* BaSrCaMg (P4mm), 1:1 superlattice: HSE E_f 0.0 eV/atom
* Fe2Co2PtNi (P6mm), 1:1 superlattice: EAM (force field) θ_D from elastic constants 290.5 K
* CdSc2O (R-3m): HSE E_f -1.6 eV/atom
* A15 Mo3Ge: DFT-LDA D(E) averaged from about 0.4 eV below to about 0.4 eV above E_F 0.522 states/eV per atom
* Sc2C3N6 (C2/m): r²SCAN ρ_calc 2.885 g/cc, average nearest-neighbor distance 1.398 angstrom, unit-cell edge length a 13.64 angstrom, lattice constant b 3.512 angstrom, lattice constant c 5.072 angstrom, interaxial angle β in the conventional cell 95.80 degrees
* TlRbLi2Te2 (P4mm): GGA-PBEsol (remark: doubtful) m_e* 0.39 m_e
* WPt (Pmma): LAK calculated bandgap 0.0 eV
* RbKH2S2O6 (P1), 1:1 superlattice: DFT-LDA m_e* 1.38 m_e
* Li2ReS3 (R-3c): r²SCAN calculated bandgap 0.0 eV
* Pt3Cu2 (R-3m): EAM (force field) elastic stiffness constant C44 48.19 GPa, maximum phonon frequency at Γ (simulation cell) 247.8 1/cm, Poisson's ratio (Hill) 0.365, longitudinal wave speed c_L in a polycrystal 3.848 km s⁻¹, shear sound speed (polycrystalline) 1.774 km s⁻¹, θ_D from elastic constants 248.6 K
* ZrSi2-type HfGe2: r²SCAN unit-cell edge length a 3.781 angstrom, lattice constant b 15.03 angstrom, lattice constant c 3.743 angstrom, ρ_calc 10.11 g/cc, average nearest-neighbor distance 2.665 angstrom, Hf–neighbour distance averaged over the 10 closest atoms 2.871 angstrom [lab value: a = 3.815, b = 15.004, c = 3.78 Å (diffraction, on the paper's own axes)]
* V2SiGeO4 (R-3m), 2 + 2 superlattice: r²SCAN E_f -1.9 eV/atom
* SrAuBi (P63mc): HSE calculated bandgap 0.0 eV
* IrPtAl2 (R-3m), 4:4 superlattice: r²SCAN V/N 14 Å3/atom
* Au2NiGa (I4/mmm): HSE03 calculated bandgap 0.0 eV
* Zr2Ge (I4/mcm): SCAN D(E) averaged from about 0.4 eV below to about 0.4 eV above E_F 0.537 states/eV per atom
* Ba2HFI2 (P21/m), 2:2 superlattice: GGA-PBEsol V/N 28 Å3/atom
* Fe3Ir4Cu (P4/mmm): WC (remark: not the ground state) magnetization M 0.7 μB/atom
* NbCrB3 (Amm2), 1 + 1 superlattice: SevenNet-l3i5 (machine-learned potential) θ_D from elastic constants 699.6 K
* Y2Co3RuGe4 (P-4m2): GGA-PBEsol D(E) averaged from about 0.4 eV below to about 0.4 eV above E_F 0.633 states/eV per atom, spin polarization near the Fermi level 9.84 %, maximum spin magnetic moment on a single atom 0.358 Bohr magnetons
* La2VWN4 (P4/mmm), 1 + 1 superlattice: WC D(E) averaged from about 0.4 eV below to about 0.4 eV above E_F 0.358 states/eV per atom
* Sc4CoZnAl2 (R-3m): GGA-PBEsol V/N 18 Å3/atom
* HfFeIr2Co2AlGa (P-4m2), 1:1 superlattice: MACE-MPA-0 (machine-learned potential) G_Hill 69.42 GPa, isotropic Young's modulus in the Voigt–Reuss–Hill (VRH) scheme 187.7 GPa, elastic stiffness constant C11 328.3 GPa, elastic stiffness constant C12 108.0 GPa, elastic stiffness constant C13 192.7 GPa, elastic stiffness constant C33 251.9 GPa
* ScCu2Ag2Sn (Imm2), 1:1 superlattice: PET-OMat-S (machine-learned potential) E_f -0.1 eV/atom
* Ti4ZnRh (P4/mmm), 1:1 superlattice: r²SCAN calculated bandgap 0.0 eV
* Ag2Zn2InGa (Pm): r2SCAN+SOC (remark: doubtful: it includes the strain energy of another functional's geometry) E_f 0.1 eV/atom
* AsPTe2S4 (P1), 1:1 superlattice: GGA-PBEsol P–neighbour distance averaged over the 3 closest atoms 2.142 angstrom
* rutile VO2 (P42/mnm): HSE magnetization M 0.3 μB/atom
* Ba4GeP (P4/mmm): r²SCAN V/N 40 Å3/atom
* Co2Ni3Pt3Al4 (Pm), 1:1 superlattice: PET-OMat-S (machine-learned potential) V/N 13 Å3/atom
* 6R-TaS2 (R3m): rVV10 E_f -1.1 eV/atom [lab value: TaS2 (phase not stated): formation enthalpy = -354 kJ/mol (298.15 K)]
* La2CoNiCu2Si4 (P21/m), 2:2 superlattice: PET-OMat-S (machine-learned potential) bulk modulus B 112 GPa